Computed values

Within PBEsol, MnCdAl2 (space group I4/mmm) (remark: not the ground state; doubtful) is found to have a c lattice constant of 7.990 angstrom and a mean bond length between the Cd site and its 12 nearest neighbours of 2.767 angstrom.
MoPt4 (space group I4/m) (+1.2% biaxial strain in the (001) plane) was studied in PET-MAD-S 1.6 (machine-learned potential), where its mean atomic volume equals 15.4 Å^3/atom.
C6H2F2N2O (space group P212121) was studied in HSE06+D3(BJ) (remark: doubtful), where its harmonic mean of the directional hole effective masses equals 6.803 m₀.
Within PBEsol, K4Cd4As2BiSb (space group I4mm) (-1.2% biaxial strain in the (110) plane) is found to have an E_strained − E_unstrained of 1.514 meV/atom and an average in-plane stress (tensile positive) of -0.721 GPa.
Cs2ThBr6 (space group Fm-3m) was studied in PBEsol (remark: without LO-TO splitting), where its ω_max(Γ) equals 189 cm⁻¹.
NbMo7 (space group P4/mmm) (at 10 GPa) was studied in PBEsol, where its mean atomic volume equals 15.0 Å^3/atom.
Cr3Co (space group Pm-3n) (+0.8% uniaxial strain along [001]) was studied in PET-OMat-S (machine-learned potential), where its mean atomic volume equals 11.3 Å^3/atom.
Within LDA, CdP2 (space group Pna21) (+2% biaxial strain in the (100) plane, other dimensions held) is found to have a theoretical band-gap energy of 1.29 eV. Measurements on unstrained CdP2 (P43212) find a band gap of 2.06 eV (single crystal, 300 K).
Within AM05, Ti2FeIr2CuGa2 (space group P-4m2) (-1.5% biaxial strain in the (001) plane, other dimensions held) is found to have a N(E) within ~0.2 eV of EF of 0.534 states/eV per atom, a spin polarization P close to the Fermi level of 18.75 % and a highest spin magnetic moment among all atomic sites of 0.333 μB.
SbAs3Se6 (space group P21/m) (+1.6% uniaxial strain along [100], other dimensions held) was studied in HSE06+D3, where its theoretical minimum vertical band gap equals 1.200 eV, its E_strained − E_unstrained equals 0.652 meV/atom and its uniaxial stress (+ tensile, − compressive) equals 0.555 GPa.
Within HSE06+D3, COSe (space group R3m) (at 4 GPa) is found to have an a-axis lattice constant of 5.766 angstrom, a c lattice constant of 5.715 angstrom, a mass density of 3.239 g cm⁻³, an average nearest-neighbor distance of 1.337 angstrom, a minimum first-shell distance around C of 1.159 angstrom and a maximum first-shell bond length around carbon of 1.159 angstrom.
Within HSE06, Ca2MgAg4In3 (space group P-4m2) is found to have a formation energy from the elements of -0.24 eV atom⁻¹.